With SevenNet-0 (machine-learned potential), we obtain for ScGaO3 [P63/mmc] a mean atomic volume of 11.3 Å^3/atom.
Calculations on tungsten trisulfide (WS₃) [Pm3̄m] with DFT-LDA (remark: without LO-TO splitting) yield a maximum zone-center phonon frequency (no LO-TO splitting) of 389 cm^-1.
Calculations on H₂CdSiO₄ [Pm] with MACE-MPA-0 (machine-learned potential) yield a formation energy from the elements of -1.70 eV atom⁻¹.
With PBE0@PBE, we obtain for SnTeO₄ [Cmmm] (at a pressure of 15 GPa) a calculated Eg of 2.07 eV.
With HSEsol, we obtain for MgTiO3 [R3c] (on the lattice of MgSiO3) a calculated minimum direct band gap of 5.503 eV. Measurements on unstrained MgTiO3 (geikielite, R-3) find a band gap of 3.7 eV.
Calculations on chromium antimonide (CrSb) [P6₃/mmc] (fixed TiSb cell) with PET-OMat-S (machine-learned potential) (remark: without LO-TO splitting) yield a maximum zone-center phonon frequency (no LO-TO splitting) of 218 cm^-1.
With PET-OMat-S (machine-learned potential), we obtain for Pb2HfZrO6 [P4mm] (+1% biaxial strain in the (100) plane) a strain energy of 2.046 meV per atom and a mean in-plane stress σ∥ (positive = tensile) of 2.151 GPa.
Calculations on ordered Sc₀.₆Al₀.₄N [I4/mmm] with DFT (PBEsol) yield a calculated minimum direct band gap of 0.190 eV.
Calculations on α′-InAg₃ (uniaxial strain ε = +1% along [001]) with DFT (PBE) (remark: doubtful: the k-mesh, or the interpolation on it, may be too coarse) yield a strain energy of -0.475 meV per atom and an axial stress under uniaxial loading (tensile positive) of -0.497 GPa.
Calculations on Ag3Cu3Sn2 [Pmm2] (-1.5% biaxial strain in the (100) plane) with r2SCAN meta-GGA yield a D(E) averaged from about 0.2 eV below to about 0.2 eV above EF of 0.236 states/eV per atom and a mean in-plane stress σ∥ (positive = tensile) of -2.019 GPa.
Calculations on MgKSb [P4/nmm] with DFT-LDA (remark: without LO-TO splitting) yield a maximum zone-center phonon frequency (no LO-TO splitting) of 272 cm^-1.
With WC, we obtain for L12 FeNi₃ [Pm3̄m] a magnetic moment of 1.19 Bohr magnetons per atom. Experiment gives it a saturation moment per atom of 1.183 μB (magnetic induction).